With HISS, we obtain for Hf2SnS2Se4 (P3m1) (+3% biaxial strain in the (0001) plane, other dimensions held) a theoretical direct gap Eg,dir of 2.415 eV.

With DFT-HSE06, we obtain for Cl6CsInPb (P312) (under uniaxial strain of -2.4% in the [11-20] direction, other dimensions fixed) a theoretical direct gap Eg,dir of 4.777 eV, an E(ε) − E(0) of 1.640 meV atom⁻¹ and a uniaxial tensile stress (negative in compression) of -0.584 GPa.

Calculations on CdNa2SnTe4 (I-4) (at the lattice parameters of Na2ZnSnTe4) with HISS+SOC yield a theoretical direct gap Eg,dir of 2.154 eV.

Calculations on Ca3PbSn2Te6 (C2/m) (-0.5% (001) biaxial strain) with TASK yield a theoretical direct gap Eg,dir of 1.000 eV.

Calculations on AlAs2B (P-4m2) (+0.75% (001) biaxial strain) with DFT-HSE06 yield a theoretical direct gap Eg,dir of 1.187 eV, an E(ε) − E(0) of 1.167 meV atom⁻¹ and a mean in-plane stress (negative in compression) of 1.374 GPa.

With mBJ, we obtain for Cs2TiI6 (Fm-3m) a theoretical direct gap Eg,dir of 1.559 eV.

With r2SCAN+rVV10, we obtain for HfS4Se2Sn2 (Cm) (+1.2% (001) biaxial strain) a theoretical direct gap Eg,dir of 1.109 eV.

With DSH, we obtain for AlMg2NaS4 (I-42m) (+2.4% biaxial strain in (100), no Poisson relaxation) a theoretical direct gap Eg,dir of 5.351 eV.

Calculations on Te2As2S (R-3m) (at 1 GPa) with GW (G0W0 from HSE06) yield a theoretical direct gap Eg,dir of 0.796 eV.

Calculations on Mg5SeTe4 (I-4m2) (on the lattice of Mg5STe4) with r2SCAN50 yield a theoretical direct gap Eg,dir of 5.481 eV.

Calculations on Li2GeSSe2 (Cmc21) with GW (G0W0 from r2SCAN) yield a theoretical direct gap Eg,dir of 3.713 eV.

With DFT-HSE06, we obtain for BaF4Mg (Cmcm) a theoretical direct gap Eg,dir of 9.411 eV. Measurements on BaF4Mg (Cmc21) find an optical gap of 9.5 eV (absorption onset from transmission and excitation spectra).

Calculations on BrH3Sn2 (Cmcm) with DFT (LDA) yield a theoretical direct gap Eg,dir of 0.715 eV.

With r2SCANh, we obtain for Mo3Se8W (P-6m2) a theoretical direct gap Eg,dir of 1.749 eV.

Calculations on NaScTe2 (P63/mmc) with HSEsol yield a theoretical direct gap Eg,dir of 2.041 eV.

Calculations on Al2MgSe4 (R-3m) with DFT (LDA) yield a theoretical direct gap Eg,dir of 0.965 eV.